Formula & Space group & System & Functional & Remark & Result & experiment \\
\hline
LuNi4P2 & P42/mnm & +1.5% biaxial strain in the (100) plane & PBEsol & - & calculated band gap 0.00 eV & unstrained LuNi4P2 (P42/mnm): band gap = 0 eV (a metal, no gap) \\
10H-SiC & P3m1 & - & PBE0@PBE & - & calculated band gap 3.60 eV & SiC (4H, P63mc): band gap = 3.26 eV (300 K) \\
K2WCl6 & Fm-3m & at 1 GPa & PBE & - & volume 26.1 Å³/atom & - \\
AgInPBr & P2/m & - & LDA & - & density of states within about 0.4 eV of the Fermi level 0.290 states/eV per atom & - \\
Al$_{4}$As$_{3}$Sb & Cm & +1.5% biaxial strain in the (010) plane & PBEsol & doubtful & static dielectric constant 12.5 & - \\
InGaSe2 & - & sheet, on the lattice of InGaS2 & PBEsol & - & mean distance to the nearest neighbour 2.518 Å; height between the outermost atoms 5.251 Å; mean distance from the Se site to its 3 nearest neighbours 2.518 Å & - \\
Ga$_{3}$PAs$_{2}$ & P3m1 & - & AM05 & - & calculated band gap 0.81 eV & - \\
Mg3Zn4O7 & R3m & R3m order with 43% unlike pairs & PBEsol & - & volume 11.9 Å³/atom & - \\